Calculated properties

Crystal	Space group	Case	measured	Theory	Calculated smallest direct gap [eV]
TiO2(B)	C2/m	-	TiO2 (anatase, I41/amd): smallest direct gap = 3.98 eV (experiment quoted from earlier work)	HSE06	4.713
ZnLaSbO	P4/nmm, tetragonal	-	-	HSEsol	0.641
ordered Ge0.5Si0.5O2 (0 0 1)	P21/c, monoclinic	4.7 Å thick film	-	HSE06@PBE	3.154
ordered Mg0.8Cd0.2O (0 1 0)	Immm, orthorhombic	8.8 Å thick film	-	PBE+D3	2.184
SnSi2Ge3	I-4m2	(100) surface, 6.1 Å film, hydrogen-capped	-	GLLB-SC	1.670
SnSi3	P2/m	(100) surface, 17.1 Å film, hydrogen-capped	-	HSE06@PBE	1.015
alpha-quartz silicon dioxide (0001)	-	9.1 Å thick film	bulk SiO2 (P42/mnm): optical gap = 8.75 eV (single crystal, 290 K, optical absorption threshold)	HSE06@PBE	5.682
anti-PbCl2-type rubidium sulphide (0 1 0)	-	10.1 Å thick film	-	PBE+D3	1.947
tin(IV) sulfide	I-42d, tetragonal	-	SnS2 (P-3m1): smallest direct gap = 2.88 eV (optical measurement)	HSE06@PBE	2.853
Pb3SSeTe (11-20)	P3m1, trigonal	6.6 Å thick film	-	HSE06	1.401
rocksalt barium monoxide (1 1 0)	Fm-3m, cubic	7.9 Å thick film	bulk BaO (NaCl type, Fm-3m): smallest direct gap = 3.98 eV (single crystal, 2 K, direct gap at X point)	HSE06@PBE	3.053
MgCaGe (1 1 0)	F-43m, cubic	19.2 Å thick film	-	HSE06@PBE	1.162
w-boron nitride	P63mc, hexagonal	-	BN (hexagonal (layered), P63/mmc): smallest direct gap = 6.42 eV (film, 300 K, photocurrent excitation spectroscopy)	PBE	8.296
GaAl2As3	-	(100) film, about 8 Å thick ({110} on the underlying cubic axes)	-	HSE06@PBE	2.213
ordered InP0.5As0.5 (1 1 0)	I-42d, tetragonal	8.4 Å thick film	-	HSE06@PBE	1.650
rocksalt zinc(II) oxide (1 1 0)	-	9.0 Å thick film	bulk ZnO (hexagonal, P63mc): band gap = 3.35 eV	HSE06	1.550